Calculated properties

DFT (PBEsol) gives Fe5PtCoNi3 (#99) (-1.6% biaxial strain parallel to (001)) a unit-cell edge length a of 2.516 Å, a unit-cell edge length c of 17.75 Å, a crystal density of 10.48 g/cc, an average nearest-neighbour interatomic distance of 2.478 Å, a shortest Fe–X distance (X in the first shell) of 2.458 Å and a distance from iron to the furthest atom in its first coordination sphere of 2.662 Å. r2SCAN meta-GGA gives Mg4In4Ga (#8) a unit-cell edge length a of 13.69 Å, a unit-cell parameter b of 4.322 Å, a unit-cell edge length c of 9.307 Å, a crystal density of 5.124 g/cc, an average nearest-neighbour interatomic distance of 3.032 Å and a conventional unit cell angle β of 132.5 degrees. r2SCAN meta-GGA predicts that Ta2TiNb12 (#87) has a unit-cell edge length a of 7.371 Å, a unit-cell edge length c of 9.908 Å, a crystal density of 9.408 g/cc, an average nearest-neighbour interatomic distance of 2.826 Å, a shortest Ta–X distance (X in the first shell) of 2.870 Å and a distance from tantalum to the furthest atom in its first coordination sphere of 2.887 Å. HSE06 hybrid DFT gives ZnSnCl6 (#148) (-1.5% biaxial strain parallel to (0001)) a unit-cell edge length a of 6.134 Å, a unit-cell edge length c of 17.00 Å, a crystal density of 3.567 g/cc, an average nearest-neighbour interatomic distance of 2.455 Å, a shortest Sn–X distance (X in the first shell) of 2.451 Å and a distance from tin to the furthest atom in its first coordination sphere of 2.451 Å. r2SCAN meta-GGA predicts that IrCu3 (#12) (+2% biaxial strain parallel to (001)) has a unit-cell edge length a of 8.831 Å, a unit-cell parameter b of 2.671 Å, a unit-cell edge length c of 4.380 Å, a crystal density of 12.72 g/cc, an average nearest-neighbour interatomic distance of 2.555 Å and a shortest Cu–X distance (X in the first shell) of 2.551 Å. r2SCAN meta-GGA predicts that Ti3InO (Cmcm) (at 9 GPa) has a unit-cell edge length a of 3.009 Å, a unit-cell parameter b of 10.86 Å, a unit-cell edge length c of 8.637 Å, a crystal density of 6.458 g/cc, an average nearest-neighbour interatomic distance of 2.198 Å and a shortest O–X distance (X in the first shell) of 2.030 Å. DFT (PBEsol) gives Rb2NiF4 (I4/mmm) (spins parallel) a unit-cell edge length a of 4.075 Å, a unit-cell edge length c of 13.59 Å, a crystal density of 4.498 g/cc and an average nearest-neighbour interatomic distance of 2.243 Å. As measured, Rb2NiF4 (tetragonal, I4/mmm) has a = 4.087, c = 13.71 Å (X-ray powder diffraction). r2SCAN+D3(BJ) gives TiWS2Se2 (P-3m1) a unit-cell edge length a of 3.308 Å, a unit-cell edge length c of 25.11 Å, a crystal density of 6.335 g/cc, an average nearest-neighbour interatomic distance of 2.456 Å, a shortest Ti–X distance (X in the first shell) of 2.399 Å and a distance from titanium to the furthest atom in its first coordination sphere of 2.546 Å. r2SCAN+rVV10 gives MnGeCl4 (#12) a unit-cell edge length a of 11.79 Å, a unit-cell parameter b of 3.751 Å, a unit-cell edge length c of 6.616 Å, a crystal density of 3.114 g/cc, an average nearest-neighbour interatomic distance of 2.559 Å and a conventional unit cell angle β of 100.9 degrees. HSE06+D3 gives C6H16CoN10O8 (P-1) (+1.2% biaxial strain in the (001) plane) a unit-cell edge length a of 6.133 Å, a unit-cell parameter b of 6.532 Å, a unit-cell edge length c of 9.395 Å, a crystal density of 1.932 g/cc, an average nearest-neighbour interatomic distance of 1.148 Å and a shortest O–X distance (X in the first shell) of 0.973 Å. r2SCAN meta-GGA gives UNi5 (#216) (+4.5% biaxial strain parallel to (111)) a unit-cell edge length a of 6.817 Å, a crystal density of 11.20 g/cc, an average nearest-neighbour interatomic distance of 2.467 Å, a shortest U–X distance (X in the first shell) of 2.734 Å, a distance from uranium to the furthest atom in its first coordination sphere of 3.021 Å and a strain along the (111) plane normal of -3.817 %. In the lab, unstrained UNi5 (PdBe5 type, F-43m) shows a = 6.783 Å. In the lab, unstrained UNi5 (face-centered cubic, F-43m) shows a density of 11.31 g/cm³. HSE06 hybrid DFT predicts that CdSiP2 (I-42d) (-0.8% uniaxial strain along [110]) has a unit-cell edge length a of 5.671 Å, a unit-cell edge length c of 10.54 Å, a crystal density of 3.969 g/cc, an average nearest-neighbour interatomic distance of 2.329 Å, a shortest Cd–X distance (X in the first shell) of 2.559 Å and a distance from cadmium to the furthest atom in its first coordination sphere of 2.566 Å. Experimentally, unstrained CdSiP2 (chalcopyrite, I-42d) has a density of 3.97 g/cm³ (pycnometric). Experimentally, unstrained CdSiP2 (tetragonal, I-42d) has a = 5.678, c = 10.423 Å. DFT (PBEsol) predicts that CoAg2Cu2 (I4/mmm) has a unit-cell edge length a of 2.725 Å, a unit-cell edge length c of 17.91 Å, a crystal density of 10.03 g/cc, an average nearest-neighbour interatomic distance of 2.548 Å, a shortest Cu–X distance (X in the first shell) of 2.453 Å and a distance from copper to the furthest atom in its first coordination sphere of 3.034 Å. r2SCAN meta-GGA gives TiTa2Nb4 (C2/m) a unit-cell edge length a of 10.19 Å, a unit-cell parameter b of 3.312 Å, a unit-cell edge length c of 7.519 Å, a crystal density of 10.37 g/cc, an average nearest-neighbour interatomic distance of 2.788 Å and a conventional unit cell angle β of 99.46 degrees. DFT (PBEsol) predicts that TiCo6Si5 (#65) (at a pressure of 1.5 GPa) has a unit-cell edge length a of 3.995 Å, a unit-cell parameter b of 12.08 Å, a unit-cell edge length c of 5.296 Å, a crystal density of 7.041 g/cc, an average nearest-neighbour interatomic distance of 2.357 Å and a shortest Ti–X distance (X in the first shell) of 2.431 Å. r2SCAN meta-GGA gives Y8Pd (P-62m) (-1.6% biaxial strain in the (0001) plane) a unit-cell edge length a of 9.060 Å, a unit-cell edge length c of 3.789 Å, a crystal density of 5.040 g/cc, an average nearest-neighbour interatomic distance of 3.167 Å, a shortest Y–X distance (X in the first shell) of 2.914 Å and a distance from yttrium to the furthest atom in its first coordination sphere of 3.789 Å. DFT (PBEsol) predicts that BaCuTiH6 (F-43m) (+1% uniaxial strain along [111]) has a unit-cell edge length a of 7.552 Å, a crystal density of 3.929 g/cc, an average nearest-neighbour interatomic distance of 1.937 Å, a shortest H–X distance (X in the first shell) of 1.823 Å, a distance from hydrogen to the furthest atom in its first coordination sphere of 1.956 Å and an average transverse strain of -0.503 %. r2SCAN+D3(BJ) gives Sb2Te3 (P21/m) (remark: doubtful: two programs disagree under rev-vdW-DF2) a unit-cell edge length a of 8.788 Å. HSE06+D3 gives C6H8N2O2 (#14) (at a pressure of 2 GPa) a unit-cell edge length a of 3.782 Å, a unit-cell parameter b of 8.688 Å, a unit-cell edge length c of 8.671 Å, a crystal density of 1.664 g/cc, an average nearest-neighbour interatomic distance of 1.160 Å and a shortest C–X distance (X in the first shell) of 1.082 Å. In the lab, C6H8N2O2 (P21/c) shows a = 3.997, b = 8.918, c = 8.925 Å (single crystal, 173 K, single-crystal X-ray diffraction, on the paper's own axes). r2SCAN meta-GGA predicts that V2Ir3Zn (P4/mmm) (at 4.5 GPa) has a unit-cell edge length a of 2.797 Å, a unit-cell edge length c of 10.38 Å, a crystal density of 15.23 g/cc, an average nearest-neighbour interatomic distance of 2.594 Å, a shortest Ir–X distance (X in the first shell) of 2.560 Å and a distance from iridium to the furthest atom in its first coordination sphere of 2.797 Å. HSE06 hybrid DFT gives Ge3Sn2SeTe4 (#44) (+3% biaxial strain parallel to (001)) a unit-cell edge length a of 4.340 Å, a unit-cell parameter b of 6.289 Å, a unit-cell edge length c of 21.86 Å, a crystal density of 5.815 g/cc, an average nearest-neighbour interatomic distance of 2.855 Å and a shortest Te–X distance (X in the first shell) of 2.810 Å. r2SCAN meta-GGA predicts that GeSi7C2 (#160) (-1% biaxial strain parallel to (11-20)) has a unit-cell edge length a of 3.551 Å, a unit-cell edge length c of 44.04 Å, a crystal density of 3.014 g/cc, an average nearest-neighbour interatomic distance of 2.107 Å, a shortest Ge–X distance (X in the first shell) of 1.983 Å and a distance from germanium to the furthest atom in its first coordination sphere of 2.152 Å. HSE06+D3 gives HfZrSn2S8 (#10) a unit-cell edge length a of 6.370 Å, a unit-cell parameter b of 3.632 Å, a unit-cell edge length c of 12.14 Å, a crystal density of 4.515 g/cc, an average nearest-neighbour interatomic distance of 2.539 Å and a conventional unit cell angle β of 91.17 degrees. DFT (PBEsol) predicts that GaAlP2 (#156) (+2% biaxial strain parallel to (0001)) has a unit-cell edge length a of 3.923 Å, a unit-cell edge length c of 6.278 Å, a crystal density of 3.149 g/cc, an average nearest-neighbour interatomic distance of 2.376 Å, a shortest Ga–X distance (X in the first shell) of 2.371 Å and a distance from gallium to the furthest atom in its first coordination sphere of 2.392 Å. r2SCAN meta-GGA predicts that Mg3Y4Ag (#123) (-1% biaxial strain parallel to (110)) has a unit-cell edge length a of 3.747 Å, a unit-cell edge length c of 14.93 Å, a crystal density of 4.249 g/cc, an average nearest-neighbour interatomic distance of 3.202 Å, a shortest Ag–X distance (X in the first shell) of 3.144 Å and a distance from silver to the furthest atom in its first coordination sphere of 3.179 Å. r2SCAN meta-GGA gives Sc5Rh4Cu (#123) a unit-cell edge length a of 3.201 Å, a unit-cell edge length c of 16.35 Å, a crystal density of 6.941 g/cc, an average nearest-neighbour interatomic distance of 2.788 Å, a shortest Sc–X distance (X in the first shell) of 2.785 Å and a distance from scandium to the furthest atom in its first coordination sphere of 2.810 Å. r2SCAN meta-GGA gives V9Cu (#65) a unit-cell edge length a of 3.030 Å, a unit-cell parameter b of 3.996 Å, a unit-cell edge length c of 21.67 Å, a crystal density of 6.609 g/cc and an average nearest-neighbour interatomic distance of 2.507 Å. HSE06+D3 gives C6H8O5 (#13) (at a pressure of 1 GPa) a unit-cell edge length a of 13.17 Å, a unit-cell parameter b of 3.513 Å, a unit-cell edge length c of 16.54 Å, a crystal density of 1.778 g/cc, an average nearest-neighbour interatomic distance of 1.087 Å and a shortest C–X distance (X in the first shell) of 1.079 Å. In the lab, C6H8O5 (P2/c) shows a = 13.487 Å (single crystal, 203 K, single-crystal X-ray diffraction, on the paper's own axes). r2SCAN meta-GGA predicts that Pb5SSe3Te (R3m) has a unit-cell edge length a of 4.391 Å, a unit-cell edge length c of 53.73 Å, a crystal density of 7.957 g/cc and an average nearest-neighbour interatomic distance of 3.081 Å. r2SCAN meta-GGA gives Bi3SbV4O16 (#3) (+0.8% biaxial strain parallel to (100)) a unit-cell edge length a of 4.986 Å, a unit-cell parameter b of 12.10 Å, a unit-cell edge length c of 5.341 Å, a crystal density of 6.229 g/cc, an average nearest-neighbour interatomic distance of 1.818 Å and a shortest V–X distance (X in the first shell) of 1.665 Å. rVV10 predicts that C20H12N4NiS8 (#2) (at a pressure of 1 GPa) has a unit-cell edge length a of 5.690 Å, a unit-cell parameter b of 7.456 Å, a unit-cell edge length c of 13.08 Å, a crystal density of 1.958 g/cc, an average nearest-neighbour interatomic distance of 1.309 Å and a shortest C–X distance (X in the first shell) of 1.092 Å. r2SCAN meta-GGA gives BaCa2NP (P4/mmm) (at 6 GPa) a unit-cell edge length a of 4.677 Å, a crystal density of 3.864 g/cc, an average nearest-neighbour interatomic distance of 2.580 Å, a shortest Ca–X distance (X in the first shell) of 2.339 Å, a distance from calcium to the furthest atom in its first coordination sphere of 2.339 Å and a change in cell volume of -8.505 %.